Simulation summary

HgO [P3221], +1% uniaxial strain along [11-20] / HSE06+D3 / cell parameter a: 3.676 Å / cell parameter along the c axis: 8.839 Å / crystallographic density D_x: 10.37 g/cm^3 / average distance from each atom to its closest neighbor: 2.030 Å / minimum first-shell distance around O: 2.030 Å / distance from oxygen to the furthest atom in its first coordination sphere: 2.031 Å [expt.: unstrained HgO (P3121): a = 3.577, c = 8.681 Å (diffraction); unstrained HgO (trigonal, P3121): density 11.14 g/cm³]
CaAgBi [P6₃mc, hexagonal], at 2 gigapascals / r2SCAN / cell parameter a: 4.801 Å / cell parameter along the c axis: 7.699 Å / crystallographic density D_x: 7.713 g/cm^3 / average distance from each atom to its closest neighbor: 2.956 Å / minimum first-shell distance around Bi: 2.878 Å / distance from bismuth to the furthest atom in its first coordination sphere: 3.531 Å [expt.: CaAgBi (P63mc) at ambient pressure: a = 4.802, c = 7.826 Å (powder XRD)]
urea (CH4N2O) [P-421m], at 1 GPa / HSE06+D3 / cell parameter a: 5.396 Å / cell parameter along the c axis: 4.641 Å / crystallographic density D_x: 1.476 g/cm^3 / average distance from each atom to its closest neighbor: 1.074 Å / minimum first-shell distance around O: 1.266 Å / distance from oxygen to the furthest atom in its first coordination sphere: 1.266 Å [expt.: CH4N2O (P-421m) at ambient pressure: a = 5.578, c = 4.686 Å (293 K, diffraction)]
TiNiSi-type MnCoGe / r2SCAN / cell parameter a: 5.914 Å / length of lattice vector b: 3.824 Å / cell parameter along the c axis: 6.892 Å / crystallographic density D_x: 7.949 g/cm^3 / average distance from each atom to its closest neighbor: 2.402 Å [expt.: a = 5.919, b = 3.813, c = 7.062 Å (1.2 K, neutron powder diffraction, on the paper's own axes)]
Ce₂N₂Cl₅ [Cmmm, orthorhombic] / r2SCAN / cell parameter a: 8.494 Å / length of lattice vector b: 14.01 Å / cell parameter along the c axis: 4.069 Å / crystallographic density D_x: 3.329 g/cm^3 / average distance from each atom to its closest neighbor: 2.455 Å / minimum first-shell distance around Ce: 2.034 Å
SrLa₂SnO₆ [R3, rhombohedral], -1% biaxial strain parallel to (0001) / HSE06 / cell parameter a: 5.927 Å / cell parameter along the c axis: 15.45 Å / crystallographic density D_x: 6.149 g/cm^3 / average distance from each atom to its closest neighbor: 2.172 Å / minimum first-shell distance around La: 2.323 Å / distance from lanthanum to the furthest atom in its first coordination sphere: 2.579 Å
Zn₂Hg₂SSe₃ [P3m1, trigonal], +0.8% biaxial strain parallel to (0001) / HSE06 / cell parameter a: 4.178 Å / cell parameter along the c axis: 13.58 Å / crystallographic density D_x: 6.479 g/cm^3 / average distance from each atom to its closest neighbor: 2.486 Å / minimum first-shell distance around S: 2.348 Å / distance from sulfur to the furthest atom in its first coordination sphere: 2.573 Å
Al5As4Sb [Imm2] / HSE06 / cell parameter a: 4.081 Å / length of lattice vector b: 20.43 Å / cell parameter along the c axis: 5.768 Å / crystallographic density D_x: 3.842 g/cm^3 / average distance from each atom to its closest neighbor: 2.477 Å / minimum first-shell distance around Al: 2.457 Å